Q: What does r2SCAN+rVV10 give for CsKAg4Te2Se in C2/m?
A: The average volume per atom is 29 A^3/atom.

Q: What does r2SCAN meta-GGA give for Cs40Na10CrAg9Bi20 in P-1?
A: The average volume per atom is 47 A^3/atom.

Q: What does r2SCAN+U+rVV10 give for chlormanganokalite (K4MnCl6)?
A: The average volume per atom is 27 A^3/atom.

Task: estimate the r2SCAN+rVV10 result for HfAs2 in Pnma.
Answer: average volume per atom 19 A^3/atom

Q: What does DFT (PBEsol) give for L10 NiCu?
A: The average volume per atom is 11 A^3/atom.

Q: What does r2SCAN+rVV10 give for Cr2InAs3 in P21212?
A: The average volume per atom is 20 A^3/atom.

Task: estimate the r2SCAN meta-GGA result for Zr3Ti3Cr6Ge5Si in P-62m.
Answer: average volume per atom 16 A^3/atom

Q: What does r2SCAN meta-GGA give for Gd2Ru2O7 in Fd-3m?
A: The average volume per atom is 12 A^3/atom.

Q: What does r2SCAN meta-GGA give for Zr6SnSi2 in P-62c?
A: The average volume per atom is 21 A^3/atom.

Experiment gives KAuCl4 (P21/c) a volume of 27.61 Å³/atom (diffraction).
Q: What does HSE06 hybrid DFT give for KAuCl4 in Cmcm?
A: The average volume per atom is 33 A^3/atom.

Task: estimate the r2SCAN meta-GGA result for GaSi5 in Pmma.
Answer: average volume per atom 20 A^3/atom

Task: estimate the r2SCAN meta-GGA result for SrNdCo3 in Cmc21.
Answer: average volume per atom 20 A^3/atom